Calculated properties

Sc2InC (P63/mmc); DFT-PBEsol; formation enthalpy: -0.59 eV atom⁻¹
FeCu3Al6 (#156); DFT-r2SCAN; net magnetization: 0.00 μB/atom
La2MgMnO6 (P21/c); r2SCAN+U; formation enthalpy: -3.20 eV atom⁻¹
orthorhombic MoTe2, non-spin-polarized; r2SCAN+D4; formation enthalpy: -0.30 eV atom⁻¹ [expt.: MoTe2 (P21/m): formation enthalpy = -84 kJ/mol (powder, 298.15 K, quoted from O'Hare and Hope)]